RPBE run on AlF3 (aluminium trifluoride) (Cmmm), compare: structure finished: volume in RPBE = 13.41 Å³ per atom, formation energy in RPBE = -3.368 eV per atom [experimental value: AlF3 (R-3c): volume 10.90 Å³/atom (diffraction), formation enthalpy -1499 kJ/mol, or -3.884 eV/atom (298 K, fluorine bomb calorimetry)]
RPBE run on Hg6B8O15 (P2/c), compare: mixture finished: volume in RPBE = 21.93 Å³ per atom, formation energy in RPBE = -1.611 eV per atom
RPBE run on Mg (I4/mmm), compare: elements finished: volume in RPBE = 23.70 Å³ per atom, formation energy in RPBE = 0.029 eV per atom [experimental value: Mg (P63/mmc): volume 23.24 Å³/atom (diffraction)]
RPBE run on PbMnO3 (lead manganite) (R-3m), compare: structure finished: volume in RPBE = 14.50 Å³ per atom, formation energy in RPBE = -1.332 eV per atom, largest moment on an atom in RPBE = 2.43 μB
RPBE run on Li3DyS3 (P-31m), compare: mixture (remark: 4f levels left out) finished: volume in RPBE = 19.96 Å³ per atom, formation energy in RPBE = -1.558 eV per atom
RPBE run on CsRb4F5 (C2/m), compare: mixture finished: volume in RPBE = 29.75 Å³ per atom, formation energy in RPBE = -2.536 eV per atom
RPBE run on β-Cu2P2O7 (C2/m), compare: mixture finished: volume in RPBE = 12.67 Å³ per atom, formation energy in RPBE = -1.431 eV per atom, largest moment on an atom in RPBE = 0.60 μB [experimental value: volume 10.91 Å³/atom (diffraction)]
RPBE run on BaSrTh2O6 (P21/m), compare: mixture finished: volume in RPBE = 18.34 Å³ per atom, formation energy in RPBE = -3.201 eV per atom
RPBE run on LaPtSb (P63mc), compare: elements finished: volume in RPBE = 26.27 Å³ per atom, formation energy in RPBE = -1.177 eV per atom
RPBE run on Ba2BC2N2(CN) (Cm), compare: mixture finished: volume in RPBE = 20.39 Å³ per atom, formation energy in RPBE = -0.290 eV per atom
RPBE run on Na2S (sodium monosulfide) (P-62m), compare: structure finished: volume in RPBE = 22.64 Å³ per atom, formation energy in RPBE = -0.992 eV per atom [experimental value: Na2S (Fm-3m): volume 23.39 Å³/atom (diffraction), formation enthalpy -365 kJ/mol (298 K, thermochemical tables)]
RPBE run on KMoO3 (Pm-3m), compare: mixture finished: volume in RPBE = 12.62 Å³ per atom, formation energy in RPBE = -1.833 eV per atom, largest moment on an atom in RPBE = 0.00 μB
RPBE run on Tb2NiSb4 (P-4m2), compare: elements (remark: 4f levels left out) finished: volume in RPBE = 25.95 Å³ per atom, formation energy in RPBE = -0.723 eV per atom
RPBE run on LaPrN2 (P3m1), compare: mixture (remark: 4f levels left out) finished: volume in RPBE = 22.25 Å³ per atom, formation energy in RPBE = -1.138 eV per atom
RPBE run on Li2Mg5Ni3O10 (P-1), compare: mixture finished: volume in RPBE = 9.53 Å³ per atom, formation energy in RPBE = -1.745 eV per atom, largest moment on an atom in RPBE = 1.08 μB
RPBE run on PdSnF8 (Imm2), compare: mixture finished: volume in RPBE = 15.24 Å³ per atom, formation energy in RPBE = -1.654 eV per atom